Computed values

compound & space group & system & method & result & experiment \\
\hline
zincochromite (zinc chromite) & - & - & PBE0 & static dielectric constant 9.2 & - \\
SeCl4 & C2/c & - & DFT (LDA) & formation energy -0.58 eV/atom & formation enthalpy = -191 kJ/mol (monoclinic) \\
V$_2$Ba$_2$Te$_2$O$_{11}$ & P2$_1$/m & - & MS2 & volume 16.3 Å³/atom & volume = 16.18 Å³/atom (293 K, diffraction) \\
KEuSiS4 & P21 & - & rev-vdW-DF2 & volume 24.8 Å³/atom & volume = 24.64 Å³/atom (170 K, diffraction) \\
tetragonal TlInSe2 & I4/mcm & on the r2SCAN+rVV10 structure & G0W0 from r²SCAN & theoretical least direct gap 1.55 eV & smallest direct gap = 1.36 eV (TlSe type, single crystal, forbidden direct transition, extrapolated to zero pressure, optical absorption) \\
LuNi$_2$B$_2$C (lutetium nickel borocarbide) & I4/mmm & - & hybrid DFT (HSE06) & volume 10.4 Å³/atom & - \\
Cu$_2$BaGeS$_4$ & P3$_1$21 & - & B3LYP & formation energy -1.00 eV/atom & - \\
double perovskite cesium sodium bismuth chloride & - & - & r²SCAN0 & theoretical least direct gap 5.86 eV & - \\